Simulation summary

crystal, symmetry, system, theory, remark, result, experiment
tetragonal zirconium tungsten selenide (ZrWSe5), I4mm, at a pressure of 3 GPa, PBE, doubtful, mean density of states in a window of roughly ±0.2 eV centred on E_F 0.537 states/eV per atom, -
nevskite (bismuth monoselenide), -, -, PBE+D3(BJ), -, bulk modulus 42 GPa, -
monoclinic magnesium zinc telluride (MgZn3Te4), Cm, -, PBE, -, calculated minimum direct band gap 1.169 eV, "MgZn3Te4 (alloy, F-43m): band gap = 2.4 eV (UV-vis-NIR transmittance)"
Si2HfMo2N5, R3m, on the lattice of Si2VMo2N5, PBE, -, mean density of states in a window of roughly ±0.2 eV centred on E_F 0.307 states/eV per atom, -
tetragonal diindium pentatelluride (In2Te5), I4/m, -, r²SCAN, -, mean atomic volume 35.7 Å³ per atom, In2Te5 (C2/c): volume = 35.19 Å³/atom (diffraction)
tetragonal titanium niobium silicide (TiNbSi4), I4/mmm, -, PBEsol, -, formation energy from the elements -0.18 eV/atom, -
tetragonal SnSiGe2, I-42d, under biaxial strain of +3% in the (001) plane, PBEsol, -, out-of-plane strain ε_⊥ for the (001) orientation -2.566 %, -
hexagonal hafnium rhodium germanide (HfRhGe), P-62m, under uniaxial strain of +1% in the [0001] direction, r²SCAN, -, mean lateral strain ε_lat -0.374 %, -